{"formula": "AuInTe2", "sg": "P3m1, #156", "xc": "LDA", "remark": "doubtful: it includes the strain energy of another functional's geometry", "ΔHf [eV/atom]": 0.02}
{"formula": "RuOCl2", "sg": "Immm", "case": "sheet, 1 layer", "xc": "LDA", "electronic density of states near the Fermi level (within about 0.2 eV) [states/eV per atom]": 0.250}
{"formula": "ordered Sn0.5Ge2.5N4", "sg": "R-3m, #166", "case": "Ga_Ge center (4-fold site), 20% Ga doping", "xc": "PBE", "total spin magnetic moment of the cell [μ_B]": 1, "maximum local spin moment [μ_B]": 0.134}
{"formula": "L12 Ni3Fe", "sg": "Pm-3m", "xc": "PBE", "cell parameter a [angstrom]": 3.543, "ρ [g/cm3]": 8.659, "average nearest-neighbour interatomic distance [angstrom]": 2.505, "shortest interatomic distance [angstrom]": 2.505, "observed": "a = 3.54 Å (L1_2)"}
{"formula": "Heusler Ni2MnSn", "sg": "Fm-3m", "case": "(110) surface, 8.4 Å film", "xc": "PBEsol", "average nearest-neighbour interatomic distance [angstrom]": 2.504, "film thickness (nucleus to nucleus) [angstrom]": 6.907, "shortest interatomic distance [angstrom]": 2.456}
{"formula": "2H-WS2", "sg": "P63/mmc", "case": "sheet, 2 layers", "xc": "LDA", "ionization energy [eV]": 5.38, "observed": "WS2 (R3m): ionisation energy = 5.74 eV (film, 1 layer)"}
{"formula": "MgCu2-type SrAl2", "xc": "PBE", "electronic density of states near the Fermi level (within about 0.4 eV) [states/eV per atom]": 0.498}
{"formula": "ZrSeTe", "sg": "P-3m1", "case": "Cl substituting for Se, 1 in 8", "xc": "PBE+D3(BJ)", "ΔE_sub [eV]": -0.50}
{"formula": "molybdenum", "sg": "R-3m, #166", "xc": "PBE", "electronic density of states near the Fermi level (within about 0.4 eV) [states/eV per atom]": 0.653, "Drude plasma energy ħω_p averaged over directions [eV]": 8.557, "ab-plane unscreened plasma frequency [eV]": 8.570, "ωp ∥ c [eV]": 8.530, "⟨ρλ⟩ (orientational average) [10⁻¹⁶ Ω m²]": 6.036, "ρλ perpendicular to the c-axis [10⁻¹⁶ Ω m²]": 6.004, "observed": "Mo (Im-3m): plasma energy = 5.78 eV (from infrared Drude fit, optical), plasma energy = 7.5 eV, product of resistivity and mean free path = 7.7 10⁻¹⁶ Ω m² (film, 295 K, by Fuchs' model, Fuchs-Sondheimer fit of resistivity against thickness)"}
{"formula": "Cr2C", "sg": "P-3m1", "xc": "PBE", "remark": "doubtful: it includes the strain energy of another functional's geometry", "ΔHf [eV/atom]": -0.05}
{"formula": "NbW", "sg": "Cmmm", "case": "(100) surface, 9.6 Å film", "xc": "PBE", "remark": "doubtful: it includes the strain energy of another functional's geometry", "γ_surf [J m⁻²]": 3.34}
{"formula": "rutile titanium dioxide (100)", "sg": "P42/mnm, #136", "case": "film thickness 11.5 Å", "xc": "r2SCAN+rVV10", "ionization energy [eV]": 7.98, "observed": "TiO2 (P42/mnm): ionisation energy = 8.2 eV ((110) face)"}
{"formula": "BeSnAs2 (11-20)", "sg": "R3m, #160", "case": "film thickness 3.9 Å", "xc": "LDA", "ionization energy [eV]": 5.35}
{"formula": "zinc-blende gallium nitride (110)", "case": "film thickness 9.5 Å", "xc": "PET-OMat-S (machine-learned potential)", "γ_surf [J m⁻²]": 1.74}
{"formula": "ordered Mg0.5Zn0.5Te (11-20)", "sg": "P3m1, #156", "case": "film thickness 8.8 Å", "xc": "PBE+D3", "γ_surf [J m⁻²]": 0.41}
{"formula": "CoNiSi4", "sg": "R-3m, #166", "xc": "PBEsol", "ΔHf [eV/atom]": -0.56}